Pb6In10S21 (C2/m): calculated and measured properties

Volume. Measurements give 22.65 Å³/atom (diffraction) and 22.53 Å³/atom (diffraction). Calculations give 22.96 Å³/atom with DFT-r2SCAN.